Simulation summary

Crystal  Symmetry  Case  Theory  Remark  Result  expt.
CdTa2O6  Imm2, No. 44  -  HSE06+BSE  -  589 nm refractive index with excitonic contributions included 2.435  -
GaPOS3  P1, No. 1  +2.4% axial strain in the [001] direction  HSE06  -  theoretical band gap 4.19 eV  -
Sc3Hf2AlRh6  Immm, No. 71  (010) biaxial strain, ε = -2.4%  LDA  -  near-Fermi-level density of states (DOS, window half-width ≈ 0.4 eV) 0.586 states/eV per atom  -
La2Au  P-3m1  on the lattice of La2Ir  r2SCAN  -  average distance from each atom to its closest neighbor 3.071 Å; ⟨d⟩ from the Au site to its 6 NNs 3.071 Å  -
ZnAl4As4S  R3m, No. 160  -  LDA  -  volume 21.6 Å3/atom  -
LaZnGa2  P4/mmm, No. 123  -  r2SCAN  -  formation energy per atom -0.36 eV per atom  -
W  -  +2.25% axial strain in the [110] direction  PBEsol  -  near-Fermi-level density of states (DOS, window half-width ≈ 0.2 eV) 0.471 states/eV per atom; average band velocity magnitude at E_F 8.136 10⁵ m/s; isotropically averaged Drude plasma energy 7.729 eV; orientationally averaged ρλ figure of merit 7.976 10⁻¹⁶ Ω m²; uniaxial stress (+ tensile, − compressive) 8.092 GPa  W (Im-3m): product of resistivity and mean free path = 10.1 10⁻¹⁶ Ω m² (film, by Fuchs' model, Fuchs-Sondheimer fit of resistivity against thickness); unstrained W (Im-3m): plasma energy = 6.41 eV (Drude fit by eye to infrared optical constants)
Cd3Mg2STe4  R3m, No. 160  -  PBEsol  without LO-TO splitting  ω_max(Γ) 354 cm⁻¹  -
LaInC  P4/nmm  on the lattice of LaInO  HSE06  doubtful  near-Fermi-level density of states (DOS, window half-width ≈ 0.2 eV) 0.716 states/eV per atom  -
YLuRu4Ge2Si2  Amm2, No. 38  -  r²SCAN+SOC  -  near-Fermi-level density of states (DOS, window half-width ≈ 0.4 eV) 0.458 states/eV per atom; mixing enthalpy with respect to I4mm YRu2GeSi and I4mm LuRu2GeSi 1.065 meV atom⁻¹  -
MgHgZn2Se4  I-42m, No. 121  -  AK13  -  harmonic mean of the directional hole effective masses 0.488 m_e  -
Ta5V  P-3m1, No. 164  -  HSE06  -  theoretical band gap 0.00 eV  -
Ba2Pt3  P-3m1, No. 164  -  PET-OMat-S (machine-learned potential)  -  volume 36.0 Å3/atom  -
SrAg2GaZn  Imm2, No. 44  -  LDA  doubtful: it relaxed to a cell whose proportions differ from the given one's by over 8%  theoretical band gap 0.00 eV  -
β-Ga2O3  C2/m, No. 12  external pressure of 10 GPa  r2SCAN  -  isotropic average of the lattice thermal conductivity tensor at 300 K 23.30 W m-1 K-1; κ_l,avg (300 K, no isotope scattering) 23.62 W m-1 K-1  Ga2O3 (β, C2/m) at ambient pressure: thermal conductivity = 21 W/(m K)
NaSrAlF6  P312, No. 149  -  optB88-vdW  without LO-TO splitting  ω_max(Γ) 541 cm⁻¹  -
YW2Si2C  P4/mmm, No. 123  -  r2SCAN  -  formation energy per atom -0.40 eV per atom  -
GaAl3BP5  R3m, No. 160  -  r2SCAN  -  electron effective mass 0.22 m_e  -
ZnTl2SiP4  I-42m, No. 121  -  rev-vdW-DF2  -  formation energy per atom 0.01 eV per atom  -
BaSrAl4S4Se4  C222, No. 21  external pressure of 4 GPa  PBEsol+D3  -  theoretical band gap 3.15 eV  -
Zr2GaN  R3m, No. 160  -  MACE-MPA-0 (machine-learned potential)  -  formation energy per atom -1.14 eV per atom  -
CaAg2SiSe4  I222, No. 23  -  r2SCAN  -  volume 24.5 Å3/atom  -
pyrite-type SiN2  -  -  HSE06  -  theoretical lowest direct band-gap energy E_dir 7.334 eV  -
SnTiMoS5Se  Cm, No. 8  -  rVV10  -  near-Fermi-level density of states (DOS, window half-width ≈ 0.4 eV) 0.490 states/eV per atom; arithmetic mean of the Voigt and Reuss shear moduli 21.96 GPa; Hill-averaged Young's modulus 55.23 GPa; highest Γ-point phonon frequency of the simulation cell 347.0 cm⁻¹; ν_VRH 0.257  -
Ba2TaSnO6  P4/mmm, No. 123  +1.5% axial strain in the [110] direction  MACE-MPA-0 (machine-learned potential)  -  lowest optical phonon frequency at Γ (imaginary shown as negative) -90.95 cm⁻¹  -
SrCaBi2O6  R3, No. 146  (10-10) biaxial strain, ε = -2.25%  r2SCAN  -  strain energy 6.753 meV atom⁻¹; direction-averaged in-plane stress σ_ip (positive for tension) -3.243 GPa  -
Ba3Be2As4  C2/m  -  r2SCAN  -  volume 26.5 Å3/atom  -
TiTa2Ru3  P4/mmm  -  MS-PBEl  -  volume 15.2 Å3/atom  -
1T-TiS2  P-3m1  +2.25% shear strain between [11-20] and [1-100]  rVV10  -  near-Fermi-level density of states (DOS, window half-width ≈ 0.2 eV) 0.150 states/eV per atom; strain energy 1.620 meV atom⁻¹; shear stress τ 1.193 GPa  -
In5GaN6  P2/m, No. 10  -  BLYP  -  near-Fermi-level density of states (DOS, window half-width ≈ 0.4 eV) 0.166 states/eV per atom  -
GdOCl  P4/nmm, No. 129  -  r2SCAN  -  formation energy per atom -2.66 eV per atom  formation enthalpy = -980.7 kJ/mol, or -3.388 eV/atom (powder, average of published experimental values)
ZnP2  I4122, No. 98  -  HSE06  -  theoretical lowest direct band-gap energy E_dir 2.777 eV  ZnP2 (P43212): smallest direct gap = 2.46 eV (at an unstated temperature)